First-principles data

Crystal	Symmetry	Method	Remark	Result	measured
LiYF4	I41/a	DFT-r2SCAN	-	aggregate shear modulus 33.6 GPa; effective isotropic Young modulus Y 89.5 GPa; isotropic Poisson's ratio 0.329; single-crystal elastic constant C11 126 GPa; single-crystal elastic constant C12 57.2 GPa; single-crystal elastic constant C13 64.9 GPa	shear modulus = 32 GPa, Young's modulus = 75 GPa (tetragonal, single crystal, 300 K), Poisson's ratio = 0.32, C11 = 121 GPa (single crystal), C12 = 60.9 GPa (single crystal), C13 = 52.6 GPa (tetragonal, single crystal, 298 K)
L21 AlZrNi₂	-	HSEsol	-	unit-cell edge length a 6.035 Å	a = 6.12 Å
NaSb	P2₁/c	HSEsol	-	calculated bandgap energy 0.91 eV	band gap = 0.82 eV
hexagonal lanthanum oxysulfide	-	DFT-HSE06	-	volume per atom 19.6 Å^3/atom	volume = 19.70 Å³/atom (diffraction)
CdCeCsSe₃	Cmcm	r2SCAN+rVV10	-	formation enthalpy -1.61 eV per atom	-
wurtzite ZnS	P63mc	HSE06+D3	of the electrons alone, at long wavelengths	refractive index 2.26; Δn 0.0215	ZnS (phase not stated): refractive index = 2.26 (at 3000 nm); ZnS (wurtzite, P63mc): size of the birefringence = 0.004 (single crystal, at 1400 nm)
perovskite gadolinium scandate	-	vdW-DF3-opt2	-	Gd spin moment 6.79 μB	-
AuRbI₃	C2/m	DFT-PBEsol	-	volume per atom 39.0 Å^3/atom	volume = 40.85 Å³/atom (295 K, diffraction)